Simulation summary

hafnium titanium nitride (Hf₂TiN₃) in Immm, #71
functional: PET-MAD-S 1.6 (machine-learned potential)
cell volume per atom: 11.0 A^3/atom

tin lead sulfide (Sn₃PbS₄) in Pm3̄m, #221
functional: SevenNet-0 (machine-learned potential)
cell volume per atom: 25.5 A^3/atom

ruthenium palladium nickel silicide (RuPd₂NiSi₈) in Cm, #8
functional: MACE-MPA-0 (machine-learned potential)
cell volume per atom: 15.3 A^3/atom

rhombohedral arsenic
functional: PBE
cell volume per atom: 22.6 A^3/atom
observed: volume 21.33 Å³/atom (78 K, diffraction)

rocksalt zirconium carbide
functional: PBE
cell volume per atom: 13.0 A^3/atom
observed: volume 12.98 Å³/atom (298 K, diffraction)

In3AlGa2N6 in P31m
functional: PET-OMat-S (machine-learned potential)
cell volume per atom: 13.7 A^3/atom

zirconium scandium nitride (ZrSc₇N₈) in Fm3̄m, #225
functional: PBE
cell volume per atom: 11.5 A^3/atom

silver indium bismuth oxide (Ag₃In₂BiO₆) in C2/m, #12
functional: MACE-MPA-0 (machine-learned potential)
cell volume per atom: 16.5 A^3/atom

CrMn2Se3 in Immm
functional: PET-OMat-S (machine-learned potential)
cell volume per atom: 19.4 A^3/atom

HgInGaTe4 in I-4
functional: AM05
cell volume per atom: 33.4 A^3/atom

scandium indium aluminum oxide (ScIn₂AlO₆) in Cm, #8
functional: LDA
cell volume per atom: 11.4 A^3/atom

1T-platinum disulfide
functional: rVV10
cell volume per atom: 19.1 A^3/atom
observed: volume 18.26 Å³/atom (diffraction)

Rb2AgInBr3Cl3 in Fmm2
functional: PBEsol
cell volume per atom: 29.6 A^3/atom

Al5InP6 in Cm
functional: GFN1-xTB (tight binding)
cell volume per atom: 22.3 A^3/atom

copper indium fluoride (CuInF₄) in Cmmm, #65
functional: PBE
cell volume per atom: 14.7 A^3/atom

cadmium diarsenide in I4₁22, #98
functional: r2SCAN
cell volume per atom: 25.5 A^3/atom